Simulation summary

Sn3GeO8 (Cm), neutral Sn vacancy (site 1 of 3), 36-atom cell
functional: r2SCAN+D3(BJ)
theoretical widest gap near the Fermi level: 1.383 eV
theoretical gap between filled and empty levels: 0.000 eV

B₄PAsSb₂ (No. 25), neutral native P interstitial (Pᵢ), 64-atom host supercell
functional: r2SCAN+rVV10
remark: doubtful: the moment doesn't fit the electron count, so bands are partly filled on this k-mesh
theoretical widest gap near the Fermi level: 0.758 eV
theoretical gap between filled and empty levels: 0.000 eV

Hg₂Zn₅S₆Te (No. 160), neutral S vacancy defect (VS) (site 5 of 6), 42-atom host supercell
functional: r2SCAN0
theoretical widest gap near the Fermi level: 1.389 eV
theoretical gap between filled and empty levels: 1.389 eV

In₂Ga₂SSe₃ (No. 6), neutral Ga vacancy defect (VGa) (next to 1 Ga, 2 S and 1 Se), 32-atom host supercell
functional: DD-RSH-CAM
remark: doubtful: the moment doesn't fit the electron count, so bands are partly filled on this k-mesh
theoretical widest gap near the Fermi level: 0.953 eV
theoretical gap between filled and empty levels: 0.000 eV
net spin moment of the cell: 0.750 μB
largest spin moment on one atom: 0.135 μB

half-Heusler ScNiBi (No. 216)
functional: HSEsol
theoretical widest gap near the Fermi level: 0.277 eV
theoretical gap between filled and empty levels: 0.277 eV

monoclinic ZrO2 (P21/c), Zn substituting for Zr, 1 in 8
functional: r2SCAN+rVV10
theoretical widest gap near the Fermi level: 3.360 eV
theoretical gap between filled and empty levels: 0.572 eV
measured: undoped ZrO2 (P21/c): band gap 5.3 eV

β′-MoO₃ (No. 14), Lu substituting for Mo (LuMo) (site 1 of 2), 1/8 substitution
functional: BEEF-vdW
theoretical widest gap near the Fermi level: 1.022 eV
theoretical gap between filled and empty levels: 0.411 eV
measured: undoped MoO3 (Pnma): band gap 2.8 eV (powder, diffuse reflectance)

RbTlZn2Sb2 (P-3m1)
functional: DFT (r2SCAN)
theoretical widest gap near the Fermi level: 0.830 eV
theoretical gap between filled and empty levels: 0.830 eV